First-principles data

When Se (space group P2_1/c) is calculated with LDA, the V/N is 27.3 Å^3/atom. In the lab, it shows a volume of 29.81 Å³/atom (299 K, diffraction).
When CrVO4-type PVO4 (space group Cmcm) ([100] axis strained uniaxially by -3.6%) is calculated with PET-OMat-S (machine-learned potential) (remark: not the ground state), the V/N is 11.2 Å^3/atom. In the lab, unstrained PVO4 (Cmcm) shows a volume of 10.65 Å³/atom (diffraction).
We ran r2SCAN+D4 on 4H-SiC (space group P63mc) (started as P63mc) and found that its V/N is 10.3 Å^3/atom. As measured, SiC (R3m) has a volume of 10.33 Å³/atom (diffraction).
We ran rigid-ion Morse (force field) on SnZn2GeO6 (space group R3) ((10-10) in-plane biaxial strain of -1.5%) and found that its V/N is 10.0 Å^3/atom.
We ran GFN1-xTB (tight binding) on Ni3RuSi8 (space group P4/mmm) and found that its V/N is 15.2 Å^3/atom.
We ran r²SCAN on H2GeMoO6 (space group R-3) and found that its V/N is 8.0 Å^3/atom.
We ran GFN1-xTB (tight binding) on BiTe (space group P-3m1) and found that its V/N is 30.9 Å^3/atom. Experiment gives it a volume of 33.94 Å³/atom (diffraction).
We ran GGA-PBE on ScLaSi2O7 (space group C2) (at a pressure of 12 GPa) and found that its V/N is 12.0 Å^3/atom.